Benchmark for Cu2TlTe2 (I4/mmm)

### Lattice constant c
| source | value | notes |
|---|---|---|
| PBE | 15.65 Å | calculated |
| r²SCAN | 15.49 Å | calculated |
| PBEsol | 15.33 Å | calculated |
| measured | 15.21 Å | single crystal, single-crystal X-ray diffraction |

### Formation energy
| source | value | notes |
|---|---|---|
| MACE-MPA-0 (machine-learned potential) | -0.181 eV/atom | calculated |
| PBEsol | -0.123 eV/atom | calculated |
| r²SCAN | -0.197 eV/atom | calculated |
| r²SCAN+rVV10 | -0.184 eV/atom | calculated |
| HSEsol | -0.217 eV/atom | calculated |
| measured | -94.3 kJ/mol, or -0.195 eV/atom | formation enthalpy, 298 K, EMF |
| measured | -92 kJ/mol, or -0.191 eV/atom | formation enthalpy, 298 K, EMF |